Calculated properties

FeB4 (Immm)
functional: DFT (LDA)
calculated band-gap energy: 0.0 eV
measured: FeB4 (Pnnm): band gap = 0 eV (a metal, no gap)